{"compound": "DyFeO3", "space_group": "P63cm", "lab value": "DyFeO3 (Pnma): band gap = 2.1 eV (nanostructure)", "method": "HSE06", "remark": "4f levels left out", "theoretical E_g^dir [eV]": 3.07}
{"compound": "LaCuO3", "space_group": "Fd-3m", "lab value": "LaCuO3 (P4/mmm): volume = 11.59 Å³/atom (diffraction)", "method": "r2SCAN+U", "mean atomic volume [Å³ per atom]": 13.2}
{"compound": "RuRhInSb4", "space_group": "P21/c", "method": "r2SCAN", "mean atomic volume [Å³ per atom]": 23.7}
{"compound": "GeMoO4", "space_group": "No. 2", "method": "r2SCAN", "crystal density [g/cc]": 6.40, "formation energy ΔE_cp relative to the most competing phases [meV atom⁻¹]": 41}
{"compound": "ZrAs2O5", "space_group": "No. 1", "method": "r2SCAN+rVV10", "formation energy per atom [eV atom⁻¹]": -2.14}
{"compound": "ilmenite CoTiO3", "lab value": "formation enthalpy = -1208 kJ/mol (298 K, Kubaschewski's thermochemical tables)", "method": "r2SCAN+U", "formation energy per atom [eV atom⁻¹]": -2.51}
{"compound": "CuBeO2", "space_group": "No. 115", "method": "r2SCAN+U", "shear modulus μ [GPa]": 54, "Young's modulus [GPa]": 149}
{"compound": "Sc2SnGe", "space_group": "No. 63", "method": "r2SCAN", "formation energy per atom [eV atom⁻¹]": -0.73}
{"compound": "Zn3AlSb3", "space_group": "P2/m", "method": "r2SCAN+rVV10", "formation energy per atom [eV atom⁻¹]": -0.01}
{"compound": "FeNb2O3", "space_group": "No. 123", "method": "r2SCAN", "B_0 [GPa]": 237}
{"compound": "Be4NiO5", "space_group": "No. 31", "method": "HSE06", "K_HSE06 [GPa]": 217, "shear modulus calculated with the HSE06 hybrid functional [GPa]": 140, "HSE06 Young's modulus [GPa]": 346}
{"compound": "MgPdBi2", "space_group": "No. 164", "method": "r2SCAN+rVV10", "crystal density [g/cc]": 9.28, "formation energy ΔE_cp relative to the most competing phases [meV atom⁻¹]": 83, "atomisation energy per atom [eV atom⁻¹]": 3.12, "N(E_F) [per eV per atom]": 0.37}